Simulation summary

We ran DFT (PBE) on NiCo₃Fe₄ in P4/mmm and found that its unit cell dimension a is 2.857 Å, its c is 11.28 Å, its calculated density is 8.275 g/cm³ and its nearest-neighbor distance averaged over all atoms is 2.459 Å.

When bcc In is calculated with DFT (PBEsol), the electronic density of states near the Fermi level (within about 0.2 eV) is 0.466 states/eV per atom, the ⟨vF⟩ is 15.08 10⁵ m/s, the C11 is 43.92 GPa, the C12 is 47.66 GPa and the C44 is 10.87 GPa.

Measurements on As2Se3 (C2/m) find a volume of 23.13 Å³/atom (diffraction). When As₂Se₃ in C2/m is calculated with r²SCAN+D4, the atomic volume is 24.3 Å³ per atom.

We ran MACE-MPA-0 (machine-learned potential) on TiMg₂GeO₆ in R3 (under biaxial strain of +1.5% in the (0001) plane) and found that its atomic volume is 10.6 Å³ per atom.

When SiGe₇ in Amm2 (+2% [010] uniaxial strain) is calculated with Tersoff (force field), the energy relative to the unstrained structure is 3.994 meV/atom and the axial stress under uniaxial loading (tensile positive) is 2.860 GPa.

In experiments on unstrained ZrLi2TeO6 (R3), the volume is 10.69 Å³/atom (diffraction). We ran LDA+SOC on ZrLi₂TeO₆ in R3 (under biaxial strain of -0.8% in the (0001) plane) and found that its atomic volume is 10.3 Å³ per atom.

When Fe2CoNi in Pmm2 (on the lattice of Fe2PdNi) is calculated with DFT (PBEsol), the electronic density of states near the Fermi level (within about 0.2 eV) is 0.940 states/eV per atom, the ⟨vF⟩ is 2.618 10⁵ m/s, the electron spin polarization in an energy window around EF is -66.74 % and the largest atomic spin magnetic moment is 2.787 Bohr magnetons.

When a free-standing 2D crystal of C (uniaxial strain of +2.25% in the sheet plane, transverse to the shortest primitive vector, no Poisson relaxation) is calculated with DFT (PBEsol), the nearest-neighbor distance averaged over all atoms is 1.430 Å, the thickness t measured between outermost atomic centres is 0.000 Å, the min. C–1NN distance is 1.430 Å and the first-shell C bond distance (max.) is 1.447 Å.

When Ge₇Si₉ in P3m1 is calculated with DFT (PBEsol) (remark: doubtful: it includes the strain energy of another functional's geometry), the heat of formation is 0.02 eV per atom.

When TiSO5 in Pnma (+1.6% biaxial strain in the (001) plane) is calculated with DFT (PBEsol) (remark: doubtful), the hole effective mass (harmonic mean over directions) is 1.696 m0.

When PbTlI₃ in Pm-3m is calculated with DFT (PBE) (remark: without LO-TO splitting), the highest Γ-point phonon frequency is 72 1/cm.

In the lab, unstrained InSe (P-6m2) shows a band gap of 1.31 eV (4 K, near-band-edge photoluminescence peak). We ran GW (G0W0 from PBE) on ε-InSe in P-6m2 (under biaxial strain of -1.6% in the (0001) plane) and found that its calculated Eg^dir is 1.183 eV.